Calculated properties

We ran GGA-PBE on Na2MgSiO4 (Pc) and found that its volume is 13.1 Å³/atom. Measurements on Na2MgSiO4 (Pc) find a volume of 12.65 Å³/atom (diffraction).